Computed values

formula  symmetry  system  functional  remark  computed band gap [eV]  experimental value
lanthanum manganese aluminum sulfide (La3MnAlS7)  #173  ferromagnetic order  HSE06  -  2.7  -
elpasolite Cs2KAlF6  #225  -  HSE06  -  9.2  -
InAs7O12  #1  -  HSE06+D3(BJ)  -  3.4  -
Ir-Ni compound Ir3Ni5  #65  -  PBEsol+DMFT  -  0.0  -
vacancy-ordered double perovskite Cs2TeBr6  #225  -  DD-PBE0  -  3.4  optical gap 1.9 eV (powder, absorption edge)
ordered GaTe0.5Se0.5  #164  ordered P-3m1 structure with 17% unlike-atom pairs  r2SCAN0  -  1.8  GaTe0.5Se0.5 (alloy, monoclinic, C2/m): band gap 1.8 eV (nanostructure, photoluminescence)
tungsten chromium oxide (W3CrO12)  #8  at 15 GPa  rSCAN  -  1.4  -
HfNb2In  P4/mmm  -  HSE06  -  0.0  -
MoN  P63/mmc  +4.5% shear strain between [0001] and [11-20]  HSE12  -  0.0  unstrained MoN (hexagonal, ordered, P63mc): band gap 0 eV (a metal, no gap)
Nb-W compound Nb2W7  #164  -  LDA  -  0.0  -
mercury gallium selenide (HgGaSe2)  #140  at 2 GPa  optB88-vdW  -  0.0  -
Hf3TiN2  Amm2  -  rSCAN  -  0.0  -
Pd-Co compound PdCo4  #12  -  r²SCAN  -  0.0  -
Ti-Co-Pt compound TiCo5Pt4  #123  -  PBEsol+DMFT  -  0.0  -
lithium bismuth niobium oxide (LiBi2NbO6)  #146  ordered R3 structure with 40% unlike-atom pairs  HSE12s  doubtful: a label or description may not fit the structure that was computed  3.5  -
SnCdSe2  P3m1  on the lattice of PbCdSe2  r²SCAN  -  0.7  -
lithium gallium tin selenide (LiGaSnSe4)  #5  -  GGA-PBEsol  -  1.3  -
Mg2Y3  P4/mmm  at 4.5 GPa  HSE06  -  0.0  -
B2 CoFe  Pm-3m  +3% biaxial strain in the (110) plane  HSEsol  -  0.0  unstrained CoFe (phase not stated): band gap 0 eV (metallic, no gap)
Y-Ru-Pb compound Y3Ru2Pb  #123  -  HSE06  -  0.0  -
Sr2FeCuO4  C2/m  -  AK13  -  1.3  -
ScInS2  R-3m  -  HSE06  -  0.8  -
MnPdCo3Ni3  Amm2  -  GGA-PBEsol  -  0.0  -
Rb2CuNiCl6  P-3m1  +2% biaxial strain in the (0001) plane  PBEsol+SOC  -  0.0  -
LuSeO3F  P-1  -  MN15  -  7.2  -
Ta3Ru3AgAl  Pmm2  on the lattice of Mo3Ru3AgAl  GGA-PBEsol  -  0.0  -
Ta2Al3  Cmcm  at 5 GPa  OFR2  -  0.0  -
Ne  Im-3m  at 1.5 GPa  rVV10  -  11.9  Ne (Fm-3m) at ambient pressure: band gap 21.7 eV (exciton series limit in absorption and reflection)
TaGeW2Si2  #38  at 5 GPa  HSEsol  -  0.0  -
La2CrIr3P4  P-4m2  -  LAK  -  0.0  -
SnTl2GeP4  #42  -  rMS-RPBEl  -  0.0  -
In3GaAs3Bi  #123  -  LDA  -  0.0  -